DFT results

| Formula | Symmetry | Case | Functional | Electrical resistivity at 300 K [uOhm cm] | lab value |
|---|---|---|---|---|---|
| hexagonal titanium diboride | - | -2.4% [11̄00] uniaxial strain | DFT (PBEsol) | 5.7 | unstrained TiB2 (P6/mmm): resistivity = 9 μΩ cm (298 K, probably sintered sample) |
| Li | Im-3m | started as bcc | DFT (PBEsol) | 11.1 | resistivity = 8.55 μΩ cm (bcc, 273 K) |
| fluorite-type lutetium dihydride | - | - | DFT (PBEsol) | 11.8 | resistivity = 9.3 μΩ cm (cubic fluorite, 295 K, four-probe resistivity) |
| trigonal BaSi2 | P-3m1 | - | DFT (r2SCAN) | 32.7 | - |